Simulation summary

revTPSS gives rock-salt TiN (Fm-3m) a magnetic moment of 0.0 Bohr magnetons per atom.
BLYP predicts that Ba2YCu4O8 (Cmmm, No. 65) has a magnetic moment of 0.0 Bohr magnetons per atom.
vdW-DF-cx gives EuZn2P2 (P-3m1, No. 164) a magnetic moment of 1.4 Bohr magnetons per atom. In experiments on it, the saturation moment per atom is 1.4 μB (trigonal anti-La2O3 (CaAl2Si2) type, single crystal, in a saturating field, magnetisation versus field).
r2SCAN-L gives penroseite (NiSe2) a magnetic moment of 0.0 Bohr magnetons per atom.
PBE+D3 gives V (Im-3m, No. 229) a magnetic moment of 0.0 Bohr magnetons per atom.
rVV10 gives cubic Cs2KMnF6 a magnetic moment of 0.4 Bohr magnetons per atom.
optB88-vdW predicts that CuFeS2 (I-42d) (remark: in its own antiferromagnetic order) has a magnetic moment of 0.0 Bohr magnetons per atom.
HSEsol predicts that CeB6 (Pm-3m, No. 221) (remark: in its own antiferromagnetic order) has a magnetic moment of 0.0 Bohr magnetons per atom.
HSEsol gives Cr5Ge3 (I4/mcm, No. 140) (remark: in its own antiferromagnetic order) a magnetic moment of 0.0 Bohr magnetons per atom.
r2SCAN predicts that Li3NiCoMnO6 (C2, No. 5) (remark: in its own antiferromagnetic order) has a magnetic moment of 0.0 Bohr magnetons per atom.
PBE+D3 predicts that rutile OsO2 has a magnetic moment of 0.0 Bohr magnetons per atom.
RPBE predicts that GdIn3 (Pm-3m, No. 221) (remark: in its own antiferromagnetic order) has a magnetic moment of 0.0 Bohr magnetons per atom.